Computed values

The (332) surface of C16 Zr2Ni in I4/mcm (no spin) was studied in DFT (r2SCAN), where its surface energy equals 1.92 J m-2.
MoVTi3 in P21/m, No. 11 (without spin polarization) was studied in DFT (r2SCAN), where its formation energy equals -0.03 eV per atom.
Within DFT (r2SCAN), Co8NbHf3 in R3m, No. 160 is found to have a mean atomic volume of 13.5 Å³ per atom.
Na2ZnO2 in P21/c was studied in the study of doping limits (r2SCAN, against HSE06's band edges), where its E_C − E_F at the n-type doping limit equals -0.33 eV and its p-type doping limit relative to the valence band maximum equals 0.53 eV.
Ba24Mn7O40As in Imm2, No. 44 was studied in r2SCAN+U, where its computed electronic band gap equals 0.85 eV.
Within r2SCAN+rVV10, ZnCdSe2 in I-42d, No. 122 is found to have a density of 5.53 g/cm³, an energy above the convex hull of competing phases of 4 meV per atom and a cohesive energy per atom of 2.88 eV per atom.
Within r2SCAN+rVV10, the (311) surface of HfCu4Te4 in P-43m, No. 215 is found to have a surface energy of 0.59 J m-2.
inverse spinel In2MgO4 in P4122, No. 91 was studied in r2SCAN+rVV10, where its net magnetization equals 0.00 μB/atom.
Within DFT (PBEsol), a neutral Sr vacancy in Ga3PdSr in Cmcm, No. 63 is found to have a ΔM_tot per vacancy of 0.00 Bohr magnetons.
Within r2SCAN+rVV10, RbHgNO3Br2 in P63/mmc, No. 194 is found to have a CBM effective mass of 1.20 m_e.
Within G0W0 with spin-orbit coupling, Bi3InS6 in P21/m is found to have a computed electronic band gap of 1.75 eV.
Hf2Na5F13 in C2/m, No. 12 was studied in DFT (r2SCAN), where its G equals 24 GPa and its Young's modulus equals 63 GPa.
Within hybrid DFT (HSE06), GaCdON in Pca21, No. 29 is found to have a mean atomic volume of 13.4 Å³ per atom.
chalcopyrite SnBeAs2 was studied in hybrid DFT (HSE06), where its computed direct gap E_g^dir equals 1.51 eV and its computed band-gap energy (incl. SOC) equals 1.20 eV.
A neutral Mg vacancy in ZnAu6Mg8 in R-3, No. 148 was studied in DFT (r2SCAN), where its ΔM_tot per vacancy equals 0.00 Bohr magnetons.
BaHCl in P4/nmm, No. 129 was studied in the study of doping limits (r2SCAN, against HSE06's band edges), where its E_C − E_F at the n-type doping limit equals -0.69 eV and its p-type doping limit relative to the valence band maximum equals 2.89 eV.
Ir3Pr2Ge5 in Ibam, No. 72 was studied in DFT (r2SCAN), where its incompressibility equals 146 GPa.
Within DFT (r2SCAN), In2MgTh in P4/mmm, No. 123 is found to have a density of 7.75 g/cm³, an energy above the convex hull of competing phases of -10 meV per atom, a cohesive energy per atom of 3.49 eV per atom and a density of states at the Fermi energy of 0.51 per eV per atom.
Within DFT (r2SCAN), Al7Cu5Th in Imm2, No. 44 is found to have an incompressibility of 122 GPa.
PrIrSn2 in Immm was studied in DFT (r2SCAN), where its mean atomic volume equals 24.1 Å³ per atom.
Within DFT (r2SCAN), AgSi29N40 in Pm, No. 6 is found to have a mean atomic volume of 10.6 Å³ per atom.
Sb2Si3O9 in P63/m, No. 176 was studied in a fit to the RPA's screening (on r2SCAN's bands), where its inverse screening length equals 1.35 Å⁻¹.
MoSi15C8N32 in P1, No. 1 was studied in DFT (r2SCAN), where its density equals 2.38 g/cm³, its energy above the convex hull of competing phases equals 131 meV per atom and its cohesive energy per atom equals 5.88 eV per atom.
CdIn4Sb4Se in R3m was studied in the study of doping limits (r2SCAN+rVV10, against HSE06's band edges), where its E_C − E_F at the n-type doping limit equals -0.36 eV and its p-type doping limit relative to the valence band maximum equals -0.18 eV.
Within DFT (r2SCAN), L12 AuCu3 in Pm-3m, No. 221 is found to have a mean atomic volume of 13.0 Å³ per atom. In the lab, it shows a volume of 13.08 Å³/atom (diffraction).
WY3O7 in C2221, No. 20 was studied in DFT (r2SCAN), where its density equals 6.51 g/cm³, its energy above the convex hull of competing phases equals 52 meV per atom and its cohesive energy per atom equals 7.05 eV per atom.
Within DFT (r2SCAN), the (001) surface of RuPrSi in P4/nmm, No. 129 is found to have a surface energy of 0.52 J m-2.
Within DFT (r2SCAN), Pb3Zr5Si in P63/mcm, No. 193 is found to have a formation energy of -0.57 eV per atom.
Within r2SCAN, against HSE06's band edges, Cd at a substitutional site in C in Fd-3m, No. 227 is found to have a donor ionisation energy (E_C − E_D) of 3.51 eV, an acceptor ionisation energy (E_A − E_V) of 2.71 eV and a depth of the deepest CTL from the closest band edge of 2.60 eV.
The (100) surface of NaCl-type ThC was studied in RPA, on RPBE's structures, where its CO adsorption energy (RPA) equals -1.23 eV.
Within r2SCAN+rVV10, the (10-1) surface of eta2-AlCu in C2/m, No. 12 is found to have an electron work function of 4.46 eV.
An isolated In solute atom in Ti3GaN2 in P63/mmc, No. 194 was studied in DFT (r2SCAN), where its dilute heat of solution of In equals -0.10 eV, its enthalpy of solution of In at saturation equals 0.19 eV and its ΔV_rel(In) equals 4.9 Å^3.